compound	space group	case	theory	atomic volume [A^3/atom]	lab value
Cd2 F6 Sn1	#65	-	PBE	14.8	-
Cl4 Hf1	#13	+2% uniaxial deformation along [100]	LDA	23.5	unstrained Cl4 Hf1 (P2/c): volume 27.35 Å³/atom (diffraction)